{"formula": "ordered MgZnNI0.5Br0.5", "sg": "Pbca", "xc": "r2SCAN+rVV10", "density ρ [g/cm3]": 4.41, "E_compound − E_competing phases [meV per atom]": 37, "cohesive energy per atom [eV/atom]": 3.22}
{"formula": "Sr2HfSe4", "sg": "Pbam", "case": "temperature: 900, bands: hse06, carriers: electrons, doping: 19", "xc": "r2SCAN's bands fitted to HSE06's (with spin-orbit coupling)", "Eg used (HSE06+SOC) [eV]": 1.74}
{"formula": "K8Na6Cu30Au15", "sg": "P4/mmm", "xc": "DFT (r2SCAN)", "magnetization M [μB per atom]": 0.00}
{"formula": "YWC2", "sg": "Pnma", "case": "(001) surface", "xc": "DFT (r2SCAN)", "electron work function [eV]": 4.40}
{"formula": "Cs2NaAs3O9", "sg": "R3", "case": "(11-20) surface", "xc": "DFT (r2SCAN)", "surface energy γ [J m⁻²]": 0.20}
{"formula": "CaGdTiMoO6", "sg": "P21", "xc": "r2SCAN+U, with HSE06's ε∞", "static k value": 29.6}
{"formula": "SrCdTaN3", "sg": "Cc", "xc": "hybrid DFT (HSE06)", "enthalpy of formation [eV/atom]": -0.76}
{"formula": "Rh2O3(II)-type chromia", "xc": "r2SCAN+U", "enthalpy of formation [eV/atom]": -2.33, "experiment": "Cr2O3 (R-3c): formation enthalpy = -270 kcal/mol (298 K)"}
{"formula": "B3 zinc oxide", "xc": "DD-RSH-CAM with spin-orbit coupling", "calculated excess of the smallest direct bandgap over the fundamental bandgap at the DD-RSH-CAM level [eV]": 0.00}
{"formula": "CrMnSi4", "sg": "Cmmm", "xc": "DFT (r2SCAN)", "atomic volume [Å³/atom]": 11.6}
{"formula": "PtInTe", "sg": "Pbca", "xc": "r2SCAN+rVV10", "atomic volume [Å³/atom]": 22.8}
{"formula": "Ir2ZnSn2", "sg": "P-4c2", "xc": "DFT (r2SCAN)", "density ρ [g/cm3]": 12.70, "E_compound − E_competing phases [meV per atom]": 99, "cohesive energy per atom [eV/atom]": 4.60, "electronic density of states at the Fermi level N(EF) [per eV per atom]": 0.128}
{"formula": "Hf2ZrN(010) slab", "sg": "Cmmm", "xc": "DFT (r2SCAN)", "electron work function [eV]": 3.52}
{"formula": "CsCl-type MgTl", "xc": "DFT (r2SCAN)", "atomic volume [Å³/atom]": 23.9, "experiment": "volume = 23.88 Å³/atom (diffraction)"}
{"formula": "InS (indium monosulfide)", "sg": "P31m", "xc": "DFT (r2SCAN)", "magnetization M [μB per atom]": 0.00}
{"formula": "A7 antimony(01-12) slab", "xc": "r2SCAN+rVV10", "surface energy γ [J m⁻²]": 0.44}
{"formula": "AlCr(BO3)2", "sg": "R-3", "case": "temperature: 300, mass of: Al, mass: 58.9", "xc": "Boltzmann equation in r2SCAN+U, with Al's mass set to 58.9", "remark": "without scattering by spins", "lattice thermal conductivity along the b axis at 300 K (BTE, r2SCAN+U) with the atomic mass of one element modified [W m⁻¹ K⁻¹]": 34.13, "c-axis lattice thermal conductivity at 300 K from the Boltzmann transport equation in r2SCAN+U with the atomic mass of one element modified [W m⁻¹ K⁻¹]": 29.53}
{"formula": "BaAlSi", "sg": "P4/nmm", "xc": "rev-vdW-DF2", "enthalpy of formation [eV/atom]": -0.36}
{"formula": "Be3SiAs2Te2", "sg": "P-4m2", "xc": "hybrid DFT (HSE06)", "calculated electronic band gap [eV]": 1.32}
{"formula": "LiCaMgAsTe", "sg": "P3m1", "xc": "DFT (r2SCAN)", "enthalpy of formation [eV/atom]": -1.28}
{"formula": "LiPdAg6", "sg": "Fm-3m", "xc": "DFT (r2SCAN)", "magnetization M [μB per atom]": 0.00}
{"formula": "Ta2NbRu3", "sg": "Pmma", "xc": "DFT (r2SCAN)", "magnetization M [μB per atom]": 0.00}
{"formula": "ordered Cs0.5Na0.5VSi2O6", "sg": "C2/m", "xc": "r2SCAN+U", "enthalpy of formation [eV/atom]": -2.83}
{"formula": "Ag3TaS4", "sg": "P-43m", "xc": "DFT (r2SCAN)", "magnetization M [μB per atom]": 0.00}